Calculated properties

L12 TaIr3 / revPBE / average volume per atom 15 A^3/atom [measured: volume = 14.67 Å³/atom (diffraction)]
C15 ZrV2 / PBEsol / average volume per atom 16 A^3/atom [measured: volume = 17.01 Å³/atom (diffraction)]
tetragonal BAl2Sb3 (I-4m2) / r2SCAN / average volume per atom 26 A^3/atom
trigonal Ga2AlAs3 (P3m1), under biaxial strain of -1.6% in the (10-10) plane / PBE+D4 / average volume per atom 22 A^3/atom
tetragonal WGeSi (I4mm), under biaxial strain of -1% in the (001) plane / PET-OMat-S (machine-learned potential) / average volume per atom 14 A^3/atom
tetragonal AuIn (P4/mmm) / PBE+D3(BJ) / average volume per atom 20 A^3/atom
CuAsBr2I2 (P2/m), at 1.5 GPa / PBE+D3(BJ) / average volume per atom 27 A^3/atom
aluminium antimonide (AlSb), under biaxial strain of +4.5% in the (111) plane / RPBE / average volume per atom 33 A^3/atom [measured: unstrained AlSb (F-43m): volume = 28.86 Å³/atom (diffraction)]
orthorhombic CoPt3Ni2Cu6 (Pmm2) / PET-OMat-S (machine-learned potential) / average volume per atom 13 A^3/atom
hcp titanium / PBEsol / average volume per atom 17 A^3/atom [measured: volume = 17.66 Å³/atom (diffraction)]
B1 hafnium(III) nitride, under 6 GPa pressure / PBEsol / average volume per atom 11 A^3/atom [measured: HfN (Fm-3m) at ambient pressure: volume = 11.53 Å³/atom (diffraction)]
rhombohedral Ba2SrWO6 (R-3), +1% uniaxial strain parallel to [0001] / r2SCAN / average volume per atom 16 A^3/atom
CsCuO (Cmcm) / PBEsol / average volume per atom 25 A^3/atom [measured: volume = 25.60 Å³/atom (diffraction)]
B2NSb (P-6m2) / optB88-vdW / average volume per atom 16 A^3/atom
monoclinic hafnium titanate (HfTiO4) (P2_1), under biaxial strain of -0.8% in the (001) plane / PBEsol / average volume per atom 10 A^3/atom
Ge3Si5 (Amm2), -0.8% uniaxial strain along [010] / PBEsol / average volume per atom 21 A^3/atom